Calculated properties

HSEsol predicts that CaTiO3 (No. 221) (in the PbTiO3 lattice) has a theoretical band gap of 3.14 eV. In experiments on unstrained CaTiO3 (Pnma), the band gap is 3.4 eV (single crystal). PBE+U gives a sheet of AgF2 a N(E) within ~0.4 eV of EF of 0.648 states/eV per atom. DFT-PBE predicts that Y3AlO6 (No. 8) (biaxial ε∥ = +1.2%, (001) plane) has a theoretical direct band gap of 3.972 eV. DFT-r2SCAN gives an isolated sheet of AlNbAs2Br2 (biaxial strain ε∥ = +1.6%) (remark: doubtful) a valence band maximum below the vacuum level of 5.84 eV. DFT-PBE predicts that α-GeTe (R3m) (+2.25% biaxial strain in the (0001) plane, other dimensions held) (remark: without LO-TO splitting) has an ω_max(Γ) of 132 cm^-1. In the lab, unstrained GeTe (rhombohedral, R3m) shows a highest zone-centre phonon of 122 cm⁻¹ (A1 mode, Raman). DFT-PBE predicts that α-quartz SiO2 (No. 154) has an electron effective mass of 0.50 m_0. In experiments on SiO2 (amorphous), the electron mass is 0.5 m_e (film, tunnelling effective mass, thermally grown thin oxide, Fowler-Nordheim tunnelling). DFT-PBEsol predicts that SrCaPI (No. 25) (pressurized to 4.5 GPa) has a volume of 35.6 Å^3/atom. HSE06@PBE gives ordered AlSe0.5S0.5 (No. 31) a theoretical direct band gap of 2.447 eV. DFT-PBE gives ZrNi3C4 (No. 176) a lattice constant a of 7.984 Å and a lattice parameter c of 2.708 Å. vdW-DF-C09 predicts that NbVNi6 (No. 12) (uniaxial [001] strain of +1%) has a N(E) within ~0.2 eV of EF of 0.536 states/eV per atom, an E_strain of 0.714 meV atom⁻¹ and a σ (uniaxial, tension positive) of 1.833 GPa. DFT-PBEsol predicts that ordered Cd0.5Mg0.5S0.5Se0.5 (No. 156) (biaxial ε∥ = +1.5%, (11-20) plane) has a hole effective mass mh* harmonically averaged over directions of 0.396 m_0, an E_strain of 2.596 meV atom⁻¹ and an average in-plane normal stress (+ tensile, − compressive) of 1.123 GPa. DFT (LDA) gives CsCl-type PdAl (pressurized to 5 GPa) a N(E) within ~0.2 eV of EF of 0.311 states/eV per atom and an average electron speed at the Fermi level of 9.986 10⁵ m/s.